Computed values

## monoclinic Ca$_2$P$_2$Se$_6$ (No. 14)
DD-r2SCANH with spin-orbit coupling results
calculated band gap E$_g$: 3.55 eV

## orthorhombic ScSbTe (No. 62)
hybrid DFT (HSE06) results
calculated band gap E$_g$: 0.27 eV

## tetragonal ScCuIn$_2$ (No. 139)
r2SCAN+rVV10 results
calculated band gap E$_g$: 0.00 eV

## InSbSe (Pm)
hybrid DFT (HSE06) results
calculated band gap E$_g$: 1.36 eV

## monoclinic silicon(IV) sulfide (No. 14)
hybrid DFT (HSE06) results
calculated band gap E$_g$: 3.97 eV

## tetragonal BiGa$_2$S$_4$ (No. 126)
hybrid DFT (HSE06) results
calculated band gap E$_g$: 3.30 eV

## rhombohedral Ra$_3$Mo$_2$O$_9$ (No. 167)
hybrid DFT (HSE06) results
calculated band gap E$_g$: 4.21 eV

## Pb2HgO2Cl2 (C2/m)
HSEsol results
calculated band gap E$_g$: 3.23 eV

## monoclinic hafnium trisulphide (No. 11)
hybrid DFT (HSE06) results
calculated band gap E$_g$: 1.97 eV
lab value: optical gap 2.8 eV (ZrSe3 type, optical absorption)

## orthorhombic YAsTe (No. 62)
G0W0 with spin-orbit coupling results
calculated band gap E$_g$: 0.53 eV

## orthorhombic Y$_2$AlS (No. 63)
DFT (r2SCAN) results
calculated band gap E$_g$: 0.00 eV

## monoclinic YAl$_7$N$_8$ (No. 8)
DFT (r2SCAN) results
calculated band gap E$_g$: 3.81 eV

## orthorhombic Sc$_4$TeS$_2$ (No. 63)
r2SCAN+rVV10 results
calculated band gap E$_g$: 0.00 eV

## ZrO2 (Pca21)
PBE0 results
calculated band gap E$_g$: 6.30 eV
lab value: ZrO2 (phase not stated): band gap 5.8 eV (indirect)

## trigonal YCuSeS (No. 156)
hybrid DFT (HSE06) results
calculated band gap E$_g$: 2.31 eV

## Mg7Pt2Au2 (Imm2)
DFT (r2SCAN) results
calculated band gap E$_g$: 0.00 eV

## orthorhombic CaTa$_2$N$_4$ (No. 40)
DFT (r2SCAN) results
calculated band gap E$_g$: 1.34 eV

## CuGa5Se8 (P-42m)
hybrid DFT (HSE06) results
calculated band gap E$_g$: 1.47 eV

## Sc3Ni2 (R-3)
DFT (r2SCAN) results
calculated band gap E$_g$: 0.00 eV

## TiSnO4 (Cmm2)
hybrid DFT (HSE06) results
calculated band gap E$_g$: 3.57 eV

## CaFe2O4-type strontium yttrate
DD-r2SCANH with spin-orbit coupling results
calculated band gap E$_g$: 6.49 eV
lab value: band gap 6.1 eV (vacuum-ultraviolet reflectance)

## monoclinic Tl$_2$Ti$_4$O$_9$ (No. 12)
hybrid DFT (HSE06) results
calculated band gap E$_g$: 3.95 eV

## tetragonal Zr$_4$TaN$_4$ (No. 87)
DFT (r2SCAN) results
calculated band gap E$_g$: 0.00 eV

## hexagonal Ba$_4$Ta$_2$O$_9$ (No. 176)
hybrid DFT (HSE06) results
calculated band gap E$_g$: 5.60 eV

## tetragonal ordered Cd$_{0.5}$Zn$_{0.5}$Se (No. 115)
hybrid DFT (HSE06) results
calculated band gap E$_g$: 1.80 eV
lab value: Cd0.5Zn0.5Se (alloy, F-43m): band gap 2.1 eV (experimental value quoted from Adachi's 2009 compilation)

## hexagonal HfAsH (No. 187)
hybrid DFT (HSE06) results
remark: without spin-orbit coupling
calculated band gap E$_g$: 0.25 eV

## tetragonal Cs$_2$Ag$_2$F$_5$ (No. 123)
hybrid DFT (HSE06) results
calculated band gap E$_g$: 0.00 eV

## ScRuP (P-62m)
DFT (r2SCAN) results
calculated band gap E$_g$: 0.00 eV

## monoclinic Cs$_2$Mo$_3$O$_{10}$ (No. 15)
hybrid DFT (HSE06) results
calculated band gap E$_g$: 4.93 eV

## tetragonal LaCoSb$_2$ (No. 129)
DFT (r2SCAN) results
calculated band gap E$_g$: 0.00 eV

## orthorhombic Cd$_2$ZnS$_3$ (No. 36)
hybrid DFT (HSE06) results
calculated band gap E$_g$: 2.48 eV

## orthorhombic dizirconium oxide phosphate (No. 64)
hybrid DFT (HSE06) results
calculated band gap E$_g$: 6.06 eV